With DFT-HSE06, we obtain for a Zn-on-B substitution (site 2 of 2) in strontium tetraborate (No. 31) (substitution level 1/16) a calculated largest E_g near the Fermi energy of 6.444 eV, a calculated E_LUMO − E_HOMO of 1.800 eV, a total spin magnetic moment of the cell of 1 μ_B and a maximum local spin moment of 0.364 μ_B. When undoped SrB4O7 (orthorhombic Pmn21) is measured, the optical gap is 10.33 eV (optical absorption edge). With PBE0, we obtain for Pt5S4Se6 (P3m1) a calculated largest E_g near the Fermi energy of 0.922 eV and a calculated E_LUMO − E_HOMO of 0.922 eV. With DFT-HSE06, we obtain for a substitutional ruthenium impurity at the molybdenum site (Ru_{Mo}) in epsilon-molybdic anhydride (substitution level 1/8) a calculated largest E_g near the Fermi energy of 2.155 eV, a calculated E_LUMO − E_HOMO of 2.155 eV, a total spin magnetic moment of the cell of 2 μ_B and a maximum local spin moment of 0.796 μ_B. Measurements on undoped MoO3 (orthorhombic layered, Pnma) find a band gap of 3.0 eV. With r2SCAN-L, we obtain for bixbyite scandium sesquioxide a calculated largest E_g near the Fermi energy of 4.058 eV and a calculated E_LUMO − E_HOMO of 4.058 eV. In the lab, Sc2O3 (Ia-3) shows a band gap of 6.0 eV (approximate).